Computed values

formula & symmetry & case & functional & volume [Å³ per atom] & observed \\
\hline
Bi$_3$Pd$_2$YSr & Pm & - & r²SCAN & 27.2 & - \\
In$_3$YO$_6$ & Pcca & - & r²SCAN & 13.6 & - \\
AlSrSbO$_4$ & P2$_1$/c & - & r²SCAN & 14.9 & - \\
Mo$_8$Sr$_8$O$_{23}$ & I4/mmm & - & r²SCAN & 12.9 & - \\
Ru$_2$TiO$_6$ & P$\bar{4}$2$_1$m & - & r²SCAN & 10.5 & - \\
TiPd$_6$CaSe$_2$S$_6$ & R$\bar{3}$ & - & r²SCAN & 18.4 & - \\
VNiTeS$_3$ & P2/m & - & r2SCAN+rVV10 & 19.3 & - \\
Y7B3 & Pmmm & - & r²SCAN & 23.8 & - \\
BNH$_3$F$_3$ & Cm & - & r2SCAN+rVV10 & 8.2 & BNH3F3 (Pbca): volume = 9.33 Å³/atom (diffraction) \\
GdLa$_4$O$_7$ & Cm & - & r²SCAN & 16.7 & - \\
IrCo$_2$Mn & P4/mmm & - & r²SCAN & 12.7 & - \\
TeO2 & P42/mnm & - & r2SCAN+rVV10 & 14.4 & volume = 14.50 Å³/atom (diffraction) \\
Ru$_2$SnSe$_4$ & P1 & - & r2SCAN+rVV10 & 19.3 & - \\
6H-TcBaO$_3$ & P6$_3$/mmc & - & r²SCAN & 13.6 & - \\
RuMnO$_3$ & R$\bar{3}$ & - & r2SCAN+U & 10.9 & - \\
InScN$_2$ & Pm & - & r²SCAN & 13.4 & - \\
Al$_2$Be$_3$Rh$_4$Co$_2$ & R$\bar{3}$m & - & r²SCAN & 11.6 & - \\
HgWI6 & P-1 & - & r2SCAN+rVV10 & 41.0 & - \\
Cs$_4$Sb$_2$IBrCl$_{10}$ & Cmmm & - & HSEsol & 33.3 & - \\
MnTi2GeO6 & P1 & - & r2SCAN+U & 10.6 & - \\
Mg3VO4 & P63/mmc & - & r²SCAN & 9.4 & - \\
Hf2Nb2Fe7Rh & R3m & - & r²SCAN & 14.3 & - \\
PrZn3GaN4 & P21/m & no spin & r²SCAN & 12.7 & - \\
W$_2$S$_5$ & C2/c & - & r2SCAN+rVV10 & 18.9 & - \\